First-principles data

Task: estimate the vdW-DF result for HgAs2O6 (P-31m).
Answer: bulk modulus B 109 GPa

Task: estimate the DFT (PBEsol) result for Cd₂Te₃Zn (P3m1, no. 156).
Answer: bulk modulus B 44 GPa

Task: estimate the PET-OMat-S (machine-learned potential) result for InGaAlN3 (P3m1).
Answer: bulk modulus B 193 GPa

Q: What does PET-OMat-S (machine-learned potential) give for B₈CrW (C2/m, no. 12)?
A: The bulk modulus B is 263 GPa.

Task: estimate the PBE+D3(BJ) result for Se (P3121).
Answer: bulk modulus B 28 GPa
As measured, it has a bulk modulus of 9.1 GPa (hexagonal, 298 K).

Task: estimate the PET-OMat-S (machine-learned potential) result for Sb₄Si₃ (P31c, no. 159).
Answer: bulk modulus B 36 GPa

Q: What does SevenNet-0 (machine-learned potential) give for Ca2TiRuO6 (P4/mmm)?
A: The bulk modulus B is 177 GPa.

Task: estimate the MACE-MPA-0 (machine-learned potential) result for CN₂Nb₂Ta (C2/m, no. 12).
Answer: bulk modulus B 332 GPa

Q: What does DFT (PBE) give for Hg₂SSe (P3m1, no. 156)?
A: The bulk modulus B is 46 GPa.

Q: What does GFN1-xTB (tight binding) give for SnGeSi4N8 (Pm)?
A: The bulk modulus B is 137 GPa.

Q: What does PET-OMat-S (machine-learned potential) give for GePd₂Pt₂Si₃ (Pm, no. 6)?
A: The bulk modulus B is 150 GPa.

Q: What does PET-OMat-S (machine-learned potential) give for O₆SeW (P4/mmm, no. 123)?
A: The bulk modulus B is 146 GPa.

Q: What does DFT (PBEsol) give for AlAs₃Ga₂ (Imm2, no. 44)?
A: The bulk modulus B is 70 GPa.

Q: What does WC give for Bi₂CaMg₂ (P3̄m1, no. 164)?
A: The bulk modulus B is 39 GPa.
Experiment gives Bi2CaMg2 (P-3m1) a bulk modulus of 36 GPa (resonant ultrasound spectroscopy).

Q: What does MACE-MPA-0 (machine-learned potential) give for CdCl₆Cs₂Sn (P4/mmm, no. 123)?
A: The bulk modulus B is 24 GPa.

Q: What does PET-OMAD-S (machine-learned potential) give for CaZn2AsBi (P3m1)?
A: The bulk modulus B is 49 GPa.

Q: What does MACE-MPA-0 (machine-learned potential) give for Bi₃Mn₂Rh₂Sb (Pm, no. 6)?
A: The bulk modulus B is 76 GPa.

Task: estimate the MACE-MPA-0 (machine-learned potential) result for Cu2ScAlO4 (P2/m).
Answer: bulk modulus B 148 GPa

Q: What does DFT (LDA) give for MoNaS₃ (Pm3̄m, no. 221)?
A: The bulk modulus B is 97 GPa.

Q: What does DFT (PBE) give for AlBi₂Ga₃P₂ (Amm2, no. 38)?
A: The bulk modulus B is 51 GPa.

Q: What does SevenNet-l3i5 (machine-learned potential) give for AlNO4 (P3221)?
A: The bulk modulus B is 72 GPa.

Task: estimate the PBE+D3(BJ) result for HgLiP (F4̄3m, no. 216).
Answer: bulk modulus B 59 GPa

Q: What does DFT (PBE) give for rock-salt LaN?
A: The bulk modulus B is 123 GPa.
Experiment gives LaN (Fm-3m) a bulk modulus of 135 GPa (rocksalt (B1), powder, 300 K, high-pressure XRD).

Task: estimate the DFT (PBEsol) result for O₃PbSn (Pm3̄m, no. 221) (in the unit cell of BaSnO₃).
Answer: bulk modulus B 118 GPa